Calculated properties

[r²SCAN] L10 NiZn: ρph(300 K) in the ab plane = 5.061 μΩ-cm, ρph(300 K) along c = 2.655 μΩ-cm, dimensionless electron–phonon coupling λel-ph = 0.128, electronic mean free path at T = 300 K = 27.48 nm
[r²SCAN] Lu (space group P63/mmc): ρph(300 K) in the ab plane = 73.48 μΩ-cm, ρph(300 K) along c = 32.26 μΩ-cm, dimensionless electron–phonon coupling λel-ph = 0.659, electronic mean free path at T = 300 K = 2.266 nm; vs measured: resistivity 76.6 μΩ cm (in the basal plane, 295 K, handbook value), resistivity 34.7 μΩ cm (single crystal, along c, 298 K), electron–phonon coupling constant 0.31
[PBEsol] Ta (space group Im-3m), +1% biaxial strain in the (001) plane (remark: doubtful): ρph(300 K) in the ab plane = 13.20 μΩ-cm, dimensionless electron–phonon coupling λel-ph = 0.958; vs measured: unstrained Ta (Im-3m): resistivity 13.5 μΩ cm (298 K), electron–phonon coupling constant 0.69 (empirical, from tunnelling or Tc measurements)
[r²SCAN] titanium (Ti) (space group Fm-3m), (111) plane strained biaxially by +1.6%, remaining dimensions unchanged: ρph(300 K) in the ab plane = 45.23 μΩ-cm, ρph(300 K) along c = 45.55 μΩ-cm, dimensionless electron–phonon coupling λel-ph = 1.208, electronic mean free path at T = 300 K = 1.587 nm; vs measured: unstrained Ti (P63/mmc): resistivity 45.35 μΩ cm (single crystal, in the basal plane, 273 K), resistivity 48 μΩ cm (single crystal, along c, 273 K), electron–phonon coupling constant 0.38 (empirical, from tunnelling, Tc and specific heat)
[r²SCAN] C15 ZrZn2 (space group Fd-3m), -2% uniaxial strain along [001] (remark: doubtful): ρph(300 K) in the ab plane = 88.94 μΩ-cm, ρph(300 K) along c = 100.7 μΩ-cm, electronic mean free path at T = 300 K = 1.381 nm
[r²SCAN] lithium (Li) (space group Im-3m), (111) plane strained biaxially by -2.25%, remaining dimensions unchanged: ρph(300 K) in the ab plane = 10.12 μΩ-cm, ρph(300 K) along c = 10.83 μΩ-cm, dimensionless electron–phonon coupling λel-ph = 0.471, electronic mean free path at T = 300 K = 12.53 nm; vs measured: unstrained Li (bcc, Im-3m): resistivity 8.5 μΩ cm, resistivity 8.55 μΩ cm (273 K); unstrained Li (phase not stated): electron–phonon coupling constant 0.41 (empirical, from tunnelling, Tc and specific heat)
[PBEsol] InTe (space group Fm-3m), -3% biaxial strain in the (111) plane: ρph(300 K) in the ab plane = 17.49 μΩ-cm, ρph(300 K) along c = 15.47 μΩ-cm, dimensionless electron–phonon coupling λel-ph = 0.622, electronic mean free path at T = 300 K = 7.144 nm; vs measured: unstrained InTe (cubic rocksalt, Fm-3m): electron–phonon coupling constant 0.63 (by McMillan's formula, specific heat with McMillan formula)
[r²SCAN] rock-salt TiC (space group Fm-3m), -1.5% uniaxial strain along [111], other dimensions held: ρph(300 K) in the ab plane = 11.50 μΩ-cm, ρph(300 K) along c = 10.55 μΩ-cm, dimensionless electron–phonon coupling λel-ph = 0.202, electronic mean free path at T = 300 K = 24.07 nm; vs measured: unstrained TiC (Fm-3m): resistivity 52 μΩ cm; unstrained TiC (NaCl type, Fm-3m): resistivity 52 μΩ cm (298 K)
[PBEsol] LaAl2Ge2 (space group P-3m1), under uniaxial strain of -2% in the [0001] direction: ρph(300 K) in the ab plane = 15.40 μΩ-cm, ρph(300 K) along c = 100.4 μΩ-cm, dimensionless electron–phonon coupling λel-ph = 0.335, electronic mean free path at T = 300 K = 8.492 nm
[PBEsol] AlB2-type scandium diboride: ρph(300 K) in the ab plane = 7.457 μΩ-cm, ρph(300 K) along c = 8.711 μΩ-cm, dimensionless electron–phonon coupling λel-ph = 0.303, electronic mean free path at T = 300 K = 13.80 nm; vs measured: resistivity 55 μΩ cm (293 K, approximate, read from a figure), resistivity 55 μΩ cm
[r²SCAN] Cu (space group Fm-3m), -2.25% biaxial strain in the (001) plane: ρph(300 K) in the ab plane = 1.656 μΩ-cm, ρph(300 K) along c = 1.644 μΩ-cm, dimensionless electron–phonon coupling λel-ph = 0.123, electronic mean free path at T = 300 K = 40.76 nm; vs measured: unstrained Cu (Fm-3m): resistivity 1.673 μΩ cm (DC), electron–phonon coupling constant 0.13 (average over Fermi surface); unstrained Cu (fcc, Fm-3m): resistivity 1.7 μΩ cm (293 K)
[r²SCAN] molybdenum (Mo), under uniaxial strain of +3% in the [111] direction: ρph(300 K) in the ab plane = 5.665 μΩ-cm, ρph(300 K) along c = 5.667 μΩ-cm, dimensionless electron–phonon coupling λel-ph = 0.429, electronic mean free path at T = 300 K = 12.78 nm; vs measured: unstrained Mo (Im-3m): resistivity 5.2 μΩ cm (bulk); unstrained Mo (bcc, Im-3m): electron–phonon coupling constant 0.41
[PBEsol] rock-salt lanthanum monosulfide, +2% isotropic strain within the (001) plane: ρph(300 K) in the ab plane = 16.94 μΩ-cm, ρph(300 K) along c = 14.29 μΩ-cm, dimensionless electron–phonon coupling λel-ph = 0.382, electronic mean free path at T = 300 K = 7.464 nm; vs measured: unstrained LaS (NaCl type, Fm-3m): resistivity 30 μΩ cm; unstrained LaS (cubic, Fm-3m): resistivity 25 μΩ cm
[r²SCAN] beta1-PdZn: ρph(300 K) in the ab plane = 5.010 μΩ-cm, ρph(300 K) along c = 2.744 μΩ-cm, dimensionless electron–phonon coupling λel-ph = 0.177, electronic mean free path at T = 300 K = 30.52 nm
[PBEsol] HfWN (space group P3m1), constrained to the HfWC lattice: ρph(300 K) in the ab plane = 28.41 μΩ-cm, ρph(300 K) along c = 20.08 μΩ-cm, dimensionless electron–phonon coupling λel-ph = 0.583, electronic mean free path at T = 300 K = 4.937 nm
[PBEsol] B11 ZrAg (space group P4/nmm): ρph(300 K) in the ab plane = 14.18 μΩ-cm, ρph(300 K) along c = 15.94 μΩ-cm, dimensionless electron–phonon coupling λel-ph = 0.270, electronic mean free path at T = 300 K = 9.182 nm
[PBEsol] MAX-phase Ti2CGe, under an applied pressure of 12 GPa: ρph(300 K) in the ab plane = 11.86 μΩ-cm, ρph(300 K) along c = 12.47 μΩ-cm, dimensionless electron–phonon coupling λel-ph = 0.253, electronic mean free path at T = 300 K = 11.60 nm; vs measured: Ti2CGe (211 MAX phase, P63/mmc) at ambient pressure: resistivity 30 μΩ cm (300 K)
[PBEsol] Na2F (space group P-3m1): ρph(300 K) in the ab plane = 4.856 μΩ-cm, electronic mean free path at T = 300 K = 39.14 nm
[PBEsol] NbAl (space group I41/amd): ρph(300 K) in the ab plane = 35.11 μΩ-cm, ρph(300 K) along c = 14.70 μΩ-cm, dimensionless electron–phonon coupling λel-ph = 0.379, electronic mean free path at T = 300 K = 5.874 nm
[r²SCAN] BV2 (space group P-3m1), constrained to the CV2 lattice: ρph(300 K) in the ab plane = 15.79 μΩ-cm, ρph(300 K) along c = 36.10 μΩ-cm, dimensionless electron–phonon coupling λel-ph = 0.438, electronic mean free path at T = 300 K = 4.732 nm
[r²SCAN] IrAl2 (space group P4/mmm): ρph(300 K) in the ab plane = 6.633 μΩ-cm, ρph(300 K) along c = 13.46 μΩ-cm, dimensionless electron–phonon coupling λel-ph = 0.437, electronic mean free path at T = 300 K = 18.14 nm
[PBEsol] PtCu2 (space group P-3m1): ρph(300 K) in the ab plane = 2.678 μΩ-cm, ρph(300 K) along c = 3.091 μΩ-cm, dimensionless electron–phonon coupling λel-ph = 0.132, electronic mean free path at T = 300 K = 30.95 nm
[PBEsol] vanadium diboride (VB2) (space group R-3m) (remark: doubtful): ρph(300 K) in the ab plane = 26.92 μΩ-cm, ρph(300 K) along c = 21.02 μΩ-cm, dimensionless electron–phonon coupling λel-ph = 0.091, electronic mean free path at T = 300 K = 26.11 nm; vs measured: VB2 (AlB2 type, P6/mmm): resistivity 23 μΩ cm; VB2 (P6/mmm): resistivity 13 μΩ cm
[r²SCAN] TaTiC2 (space group P-4m2), constrained to the TaSiC2 lattice: ρph(300 K) in the ab plane = 14.76 μΩ-cm, ρph(300 K) along c = 16.93 μΩ-cm, dimensionless electron–phonon coupling λel-ph = 0.407, electronic mean free path at T = 300 K = 8.656 nm
[r²SCAN] NiAs-type scandium monotelluride (space group P63/mmc): ρph(300 K) in the ab plane = 62.78 μΩ-cm, ρph(300 K) along c = 28.88 μΩ-cm, dimensionless electron–phonon coupling λel-ph = 0.349, electronic mean free path at T = 300 K = 4.665 nm
[r²SCAN] ordered Zr0.5Hf0.5C (space group P4/mmm): ρph(300 K) in the ab plane = 16.82 μΩ-cm, ρph(300 K) along c = 15.34 μΩ-cm, dimensionless electron–phonon coupling λel-ph = 0.183, electronic mean free path at T = 300 K = 23.17 nm
[r²SCAN] hexagonal tungsten carbide (space group P-6m2), under uniaxial strain of -2.4% in the [0001] direction: ρph(300 K) in the ab plane = 10.13 μΩ-cm, ρph(300 K) along c = 15.39 μΩ-cm, dimensionless electron–phonon coupling λel-ph = 0.159, electronic mean free path at T = 300 K = 24.30 nm; vs measured: unstrained WC (P-6m2): resistivity 19 μΩ cm; unstrained WC (WC type, P-6m2): resistivity 19.2 μΩ cm
[PBEsol] TiNb2 (space group P-3m1): ρph(300 K) in the ab plane = 63.52 μΩ-cm, ρph(300 K) along c = 37.94 μΩ-cm, dimensionless electron–phonon coupling λel-ph = 1.297, electronic mean free path at T = 300 K = 1.705 nm
[PBEsol] TiRhAl2 (space group P3m1), constrained to the TiAgAl2 lattice (remark: doubtful): ρph(300 K) in the ab plane = 93.24 μΩ-cm, ρph(300 K) along c = 194.9 μΩ-cm, dimensionless electron–phonon coupling λel-ph = 1.487, electronic mean free path at T = 300 K = 1.111 nm
[PBEsol] fluorite-type AuGa2, under uniaxial strain of +3% in the [001] direction: ρph(300 K) in the ab plane = 9.995 μΩ-cm, ρph(300 K) along c = 9.060 μΩ-cm, dimensionless electron–phonon coupling λel-ph = 0.522, electronic mean free path at T = 300 K = 11.34 nm; vs measured: unstrained AuGa2 (Fm-3m): resistivity 12.9 μΩ cm (293 K, quoted from Jan and Pearson); unstrained AuGa2 (fluorite, Fm-3m): electron–phonon coupling constant 0.442 (single crystal, by McMillan's formula, from measured Tc, assuming mu* = 0.1)
[r²SCAN] dihafnium silicide (Hf2Si) (space group I4/mcm): ρph(300 K) in the ab plane = 34.61 μΩ-cm, ρph(300 K) along c = 14.14 μΩ-cm, dimensionless electron–phonon coupling λel-ph = 0.254, electronic mean free path at T = 300 K = 10.26 nm
[PBEsol] CuAl2-type Ta2Ni: ρph(300 K) in the ab plane = 52.76 μΩ-cm, ρph(300 K) along c = 36.91 μΩ-cm, dimensionless electron–phonon coupling λel-ph = 0.618, electronic mean free path at T = 300 K = 2.454 nm